At the HSE level, NaSbTe2 (space group R-3m) shows a computed VBM–CBM gap of 1.17 eV. As measured, NaSbTe2 (alloy, Fm-3m) has a band gap of 0.47 eV. According to GGA-PBE, hexagonal SnAlSc₆ (space group P6̄m2, No. 187) has a net magnetization of 0.35 μB/atom.